RbCr(C2O4)2·2H2O (C2/m): calculated and measured properties

### Volume
| source | value | notes |
|---|---|---|
| r2SCAN+U | 12.25 Å³/atom | calculated |
| DFT (r2SCAN) | 12.24 Å³/atom | calculated |
| expt. | 12.22 Å³/atom | 293 K, diffraction |